Computed values

Formula & Space group & Case & lab value & Theory & Calculated E$_{gap}$ [eV] \\
\hline
TiFeRh$_2$ & Fm$\bar{3}$m & - & - & DFT (r2SCAN) & 0.00 \\
InThNSe$_2$ & P2$_1$/m & - & - & GW (G0W0@r2SCAN) & 1.41 \\
LiLuSe2 & R-3m & - & - & hybrid DFT (HSE06) & 2.45 \\
NaCaScF$_6$ & P3 & - & - & hybrid DFT (HSE06) & 8.80 \\
PbLaO$_2$Cl & I4mm & - & - & r2SCANh & 4.14 \\
Hf5Os3 & P63/mcm & - & - & DFT (PBE) & 0.00 \\
Zn$_2$SnS$_4$ & I$\bar{4}$2m & - & - & DD-r2SCANH with spin-orbit coupling & 3.23 \\
Ag$_3$AsSe$_3$ & R3c & - & - & r2SCAN+rVV10 & 0.86 \\
M'-type yttrium tantalate & - & NM calculation & YTaO4 (P2/c): optical gap 5.1 eV (at an unstated temperature, from absorption and luminescence, on a powder) & DFT (r2SCAN) & 4.58 \\
gadolinium borate (GdBO$_3$) & P2$_1$/m & - & - & r2SCAN+rVV10 & 4.13 \\
elpasolite Cs2LiLaBr6 & Fm-3m & - & - & hybrid DFT (HSE06) & 5.32 \\
NaInTe$_2$ & I4/mcm & - & - & DD-r2SCANH with spin-orbit coupling & 1.46 \\
LiBeSb & P6$_3$mc & - & - & hybrid DFT (HSE06) & 1.32 \\
AgCr$_2$S$_4$ & R3m & - & - & hybrid DFT (HSE06) & 0.00 \\
ordered Zr$_{0.25}$Ti$_{0.75}$Si$_2$ & Pmm2 & - & - & DFT (r2SCAN) & 0.00 \\
covellite CuS & P63/mmc & - & - & DFT (PBE) & 0.00 \\
lithium beryllium phosphate (LiBePO$_4$) & I$\bar{4}$ & - & - & hybrid DFT (HSE06) & 8.60 \\
CsCN & R3m & - & - & hybrid DFT (HSE06) & 6.17 \\
RbIO4 & I41/a & - & - & DFT (r2SCAN) & 3.27 \\
BaCuInSeS2 & Cmcm & - & - & hybrid DFT (HSE06) & 1.13 \\
Mg$_2$SeI$_2$ & P$\bar{3}$m1 & - & - & hybrid DFT (HSE06) & 3.35 \\
Cs2PdPt2Se4 & Fmmm & - & - & r2SCAN+rVV10 & 0.88 \\
tribarium tungstate (Ba$_3$WO$_6$) & P2$_1$/c & - & - & hybrid DFT (HSE06) & 4.27 \\
KTe3 & Cmcm & - & - & rev-vdW-DF2 & 0.00 \\